First-principles data

BaWO3 in #221
functional: r²SCAN
remark: without LO-TO splitting
maximum zone-center phonon frequency (no LO-TO splitting): 576 cm^-1

HfZr3C3N in #160
functional: PET-OMAD-S (machine-learned potential)
VRH shear modulus G: 155.0 GPa
modulus of elasticity (Hill average): 378.6 GPa
second-order elastic constant C11: 423.5 GPa
second-order elastic constant C12: 116.5 GPa
second-order elastic constant C13: 139.5 GPa
second-order elastic constant C33: 398.8 GPa

ScGa3O6 in #8, +0.8% biaxial strain in the (001) plane
functional: GGA-PBEsol
calculated minimum direct band gap: 2.780 eV

Pt10GaAlP2 in #47, -1.5% uniaxial strain along [100]
functional: GGA-PBEsol
distance from phosphorus to the furthest atom in its first coordination sphere: 2.448 angstrom
avg. transverse strain εT: 0.624 %

orthorhombic strontium zirconium trioxide in #62
functional: SevenNet-l3i5+D3(BJ) (machine-learned potential)
atomic volume: 14.1 Å^3/atom
experiment: volume = 13.79 Å³/atom (diffraction)

ReSTe in #186
functional: LDA
formation energy: -0.17 eV/atom

barium metaantimonate (BaSb2O6) in #162, -1.2% biaxial strain in the (0001) plane
functional: GGA-PBE
lowest Γ-point phonon frequency excluding acoustic modes (imaginary reported as negative): 86.42 cm^-1

YScB2S6 in #148
functional: PET-OMat-S+D3(BJ) (machine-learned potential)
compression modulus: 74 GPa

Cs3CuF5 in P4/mbm, +3% uniaxial strain along [110]
functional: GGA-PBE
atomic volume: 24.3 Å^3/atom

Cd2Zn3Se4Te in #44, -3% biaxial strain in the (001) plane
functional: PET-OMAD-S+D3(BJ) (machine-learned potential)
elastic strain energy: 8.359 meV atom⁻¹
mean in-plane stress σ∥ (positive = tensile): -1.855 GPa

K2PbSnF6 in #123
functional: mBJ
harmonic mean of the directional hole effective masses: 0.365 mₑ

zinc-blende aluminum monophosphide in #216, +1.5% uniaxial strain along [001]
functional: GGA-PBEsol
atomic volume: 20.5 Å^3/atom

Ni6Ge2P in #189, +1% biaxial strain in the (0001) plane
functional: SevenNet-l3i5 (machine-learned potential)
atomic volume: 11.8 Å^3/atom

yttrium monotelluride (YTe) in #187, +2.25% biaxial strain in the (0001) plane
functional: MACE-MPA-0 (machine-learned potential)
atomic volume: 30.3 Å^3/atom
experiment: unstrained YTe (Fm-3m): volume = 28.30 Å³/atom (diffraction)

L21 CrCo2Ge, at 8 GPa
functional: LDA
calculated band gap: 0.00 eV

Nb4VN5 in #187, -2% biaxial strain in the (0001) plane
functional: PET-OMat-S (machine-learned potential)
atomic volume: 10.3 Å^3/atom

TiReSi in #189, +3% uniaxial strain along [0001], other dimensions held
functional: SevenNet-l3i5 (machine-learned potential)
lowest Γ-point phonon frequency excluding acoustic modes (imaginary reported as negative): 75.50 cm^-1

Hf4P2TeSe3Cl2, freestanding sheet
functional: GGA-PBEsol
remark: doubtful
EA: 4.91 eV

Ge2PBr, sheet, +2% biaxial strain in its plane
functional: GGA-PBE
harmonic mean of the directional hole effective masses: 0.293 mₑ

PrZn5 in P6/mmm
functional: GGA-PBEsol
spin polarization near EF: 78.84 %
largest atomic spin magnetic moment: 2.425 μ_B

layered perovskite rubidium lanthanum tantalate, +2% biaxial strain in the (110) plane
functional: r²SCAN
atomic volume: 15.8 Å^3/atom

MgZn4O5 in I-4m2, -0.75% uniaxial strain along [001]
functional: rigid-ion Morse (force field)
elastic strain energy: 0.083 meV atom⁻¹
uniaxial stress (+ tensile, − compressive): -0.295 GPa

CsNaPb2Br6 in #123
functional: PET-OMat-S+D3(BJ) (machine-learned potential)
formation energy: -1.37 eV/atom

PbCdTe2 in #8
functional: LDA
formation energy: -0.32 eV/atom

Ti2CO in #166, +2% biaxial strain in the (11-20) plane, other dimensions held
functional: MACE-MPA-0 (machine-learned potential)
elastic strain energy: 11.95 meV atom⁻¹
mean in-plane stress σ∥ (positive = tensile): 8.914 GPa

Mg2AsI in #156
functional: PET-OMat-S (machine-learned potential)
lowest Γ-point phonon frequency excluding acoustic modes (imaginary reported as negative): 49.83 cm^-1

PdNi3 in #65
functional: GGA-PBE
lowest Γ-point phonon frequency excluding acoustic modes (imaginary reported as negative): 106.5 cm^-1

ordered Hf0.75Ti0.25W2 in #160, +1.6% uniaxial strain along [0001]
functional: GGA-PBEsol
DOS within ~0.4 eV of EF: 0.480 states/eV per atom
elastic strain energy: 3.946 meV atom⁻¹
uniaxial stress (+ tensile, − compressive): 4.509 GPa

Sr2CrVO6 in #123
functional: PET-OMat-S (machine-learned potential)
remark: not the ground state
VRH shear modulus G: 100.0 GPa
modulus of elasticity (Hill average): 243.5 GPa
second-order elastic constant C11: 264.1 GPa
second-order elastic constant C12: 73.25 GPa
second-order elastic constant C13: 82.11 GPa
second-order elastic constant C33: 289.7 GPa

PbZnTe2 in #166
functional: LDA
formation energy: -0.24 eV/atom

rock-salt AgBr in Fm-3m
functional: GGA-PBEsol
a-axis length: 5.683 angstrom
theoretical density: 6.796 g/cc
nearest-neighbor distance averaged over all atoms: 2.841 angstrom
experiment: a = 5.78 Å (cubic), density = 6.47 g/cm³ (single crystal, 293 K)

Ti2NiSi6 in #71
functional: SevenNet-l3i5 (machine-learned potential)
remark: doubtful: it relaxed to a cell whose proportions differ from the given one's by over 8%; without LO-TO splitting
maximum zone-center phonon frequency (no LO-TO splitting): 435 cm^-1